First-principles data

cadmium metasilicate in R32 by TPSS → calculated maximum gap around the Fermi energy 1.631 eV, calculated energy gap between occupied and unoccupied states 1.631 eV [measured: CdSiO3 (P21/c): band gap 5.1 eV (powder, 10 K, synchrotron UV-VUV luminescence excitation edge)]
Cu2InAlO4 in R-3m, Pb replacing In (Pb_In), site fraction 1/4 by PBE → length of lattice vector a 3.134 Å, unit-cell edge length c 35.25 Å, mean distance between the dopant and its 6 nearest neighbours 2.283 Å, ΔV/V (per-atom volumes) 2.252 %
InGaPSb in P3m1, (11-20) surface, 6.3 Å thick layer by PBE → ionisation energy 4.88 eV
FeSb2, (010) film, about 10 Å thick, with P for the outermost Sb by PBE → magnetic moment per atom 0.13 μB/atom
V2Si3C5 in P3m1, neutral C-on-Si antisite (C_Si) (site 2 of 3), calculated in a cell of 40 atoms by r2SCAN → DOS near EF (about ±0.4 eV) 0.331 states/eV per atom, spin polarization near the Fermi level 18.81 %, total spin moment per cell 1.937 Bohr magnetons, maximum spin magnetic moment on a single atom 0.317 Bohr magnetons
Y2Sc3InN6 in Cm, neutral native N interstitial (N_i), 24-site supercell, all Δμ = 0 relative to the elemental phases by PET-OMat-S (machine-learned potential) → defect formation energy 2.65 eV
hafnia in P42/nmc, (100) surface, 7.2 Å thick layer by PBE → ionisation energy 5.83 eV
gamma-tin(II) fluoride, Sb replacing Sn (Sb_Sn), site fraction 1/8 by PBEsol → energy of substitution 2.21 eV